DFT results

inverse Heusler Fe<sub>2</sub>CoSi
functional: PBEsol
cell parameter a: 5.533 Å
measured: a = 5.64 Å (polycrystal, 295 K, powder X-ray diffraction)

Li<sub>3</sub>AgLu<sub>4</sub>Te<sub>8</sub> [P-3m1, #164]
functional: HSE06
theoretical density: 6.904 g/cm^3
average nearest-neighbor distance: 3.023 Å
cell parameter a: 8.518 Å
c lattice constant: 7.079 Å
mean Li–neighbor distance (6 nearest neighbors): 3.019 Å
mean Ag–neighbor distance (6 nearest neighbors): 3.041 Å

SrLa<sub>2</sub>Sn<sub>2</sub> (100) surface [P4/mbm, #127], 9.0-Å-thick slab
functional: PBEsol
surface energy σ: 0.99 J/m^2

Zr4GeP2 [P21/m], neutral Zr-on-Ge antisite, 28-atom cell
functional: r²SCAN
mean radial displacement of the defect's first coordination shell (positive outward): 0.080 Å
maximum displacement of a host atom from its unrelaxed position: 0.152 Å

MoRh<sub>2</sub> [Pnma, #62]
functional: PET-OMat-S (machine-learned potential)
remark: without LO-TO splitting
highest Γ-point phonon frequency: 249 cm-1

CrPt<sub>6</sub>Au [P4/mmm, #123], neutral interstitial hydrogen atom, supercell size: 32 atoms
functional: PBEsol+DMFT
highest long-lived on-site d-electron moment in the paramagnetic (PM) phase: 3.346 μ_B
maximum equal-time d-shell moment: 3.622 μ_B

β-InSe [P63/mmc], Fe substituting for In, 1 in 16
functional: rVV10
energy of substitution: 1.73 eV

Mg5In2Ga [C2/m], neutral Mg interstitial, 32-atom cell
functional: PBEsol
mean density of states in a window of roughly ±0.4 eV centred on E<sub>F</sub>: 0.361 states/eV per atom

ordered Hf<sub>0.5</sub>Zr<sub>1.5</sub>N [Amm2, #38], oxygen on the nitrogen site (next to 1 Hf and 5 Zr), 1/8 substitution
functional: MACE-MPA-0 (machine-learned potential)
energy of substitution: -1.60 eV

Pt3NiS8 [R-3m]
functional: r2SCAN+D3(BJ)
volume: 19.1 Å³ per atom

MnIr5 [Cmmm], (010) surface, 22.7 Å film
functional: HSE06
mean density of states in a window of roughly ±0.2 eV centred on E<sub>F</sub>: 0.666 states/eV per atom
spin polarization near the Fermi level: 27.65 %
maximum spin magnetic moment on a single atom: 3.858 μ_B

silver aluminum telluride (AgAlTe<sub>2</sub>) [I-42d, #122], iron on the aluminum site, 1/8 substitution
functional: r²SCAN
energy of substitution: 1.61 eV

MgGa<sub>2</sub> [Fd-3m, #227], neutral vacant magnesium site, supercell size: 48 atoms
functional: r²SCAN
mean radial displacement of the defect's first coordination shell (positive outward): -0.023 Å
maximum displacement of a host atom from its unrelaxed position: 0.100 Å

Cu<sub>3</sub>AsS<sub>4</sub> [P-43m, #215], phosphorus on the copper site, 1/12 substitution
functional: HSE03
mean density of states in a window of roughly ±0.4 eV centred on E<sub>F</sub>: 0.240 states/eV per atom

CdTa2O6 [C2/m]
functional: r²SCAN
Hill-averaged shear modulus G<sub>H</sub>: 53.05 GPa
isotropic Young's modulus in the Voigt–Reuss–Hill (VRH) scheme: 138.8 GPa
Poisson's ratio from the Hill-averaged bulk and shear moduli: 0.308
v<sub>L</sub> (polycrystal): 4.945 km/s
S-wave velocity of the polycrystalline material: 2.602 km/s
Debye temperature derived from elastic moduli: 364.4 K

In<sub>3</sub>PAs<sub>2</sub> [P-3m1, #164], neutral arsenic self-interstitial, supercell size: 24 atoms
functional: HISS
remark: doubtful: a label or description may not fit the structure that was computed
mean density of states in a window of roughly ±0.4 eV centred on E<sub>F</sub>: 0.253 states/eV per atom

Ta<sub>3</sub>In [Pm-3n, #223], magnesium on the indium site, 1/8 substitution
functional: HSE06
energy of substitution: 1.07 eV

FePdNi2N [P4/mmm], Mn substituting for Fe, 1 in 6
functional: PBEsol
mean density of states in a window of roughly ±0.4 eV centred on E<sub>F</sub>: 0.999 states/eV per atom
spin polarization near the Fermi level: -35.23 %
M<sub>tot</sub> per cell: 23.28 μ_B
maximum spin magnetic moment on a single atom: 2.872 μ_B

MnGa<sub>2</sub>S<sub>3</sub>Te [P1, #1], neutral vacant gallium site (site 1 of 2), supercell size: 35 atoms
functional: PBEsol+DMFT
highest long-lived on-site d-electron moment in the paramagnetic (PM) phase: 4.782 μ_B
maximum equal-time d-shell moment: 4.805 μ_B

Rb2ReCl6 [Fm-3m], (111) surface, 23.0 Å film
functional: LDA (VWN)
remark: not the ground state
maximum spin magnetic moment on a single atom: 1.866 μ_B

Zn3SiGe2P6 [C2]
functional: HSE06
calculated band gap: 1.13 eV

CaAlSiH (11-20) surface [P3m1, #156], 10.3-Å-thick slab
functional: PBEsol
ionization potential (IP): 4.28 eV

Zr2IrPtSi2 [Pmn21], (100) surface, 7.8 Å film
functional: SCAN+rVV10
calculated band gap: 0.00 eV

Co<sub>2</sub>Hf<sub>3</sub>Si<sub>4</sub> [C2/m, #12]
functional: PET-OMat-S (machine-learned potential)
Hill-averaged shear modulus G<sub>H</sub>: 76.86 GPa
isotropic Young's modulus in the Voigt–Reuss–Hill (VRH) scheme: 199.3 GPa
Poisson's ratio from the Hill-averaged bulk and shear moduli: 0.296
v<sub>L</sub> (polycrystal): 5.318 km/s
S-wave velocity of the polycrystalline material: 2.862 km/s
Debye temperature derived from elastic moduli: 385.3 K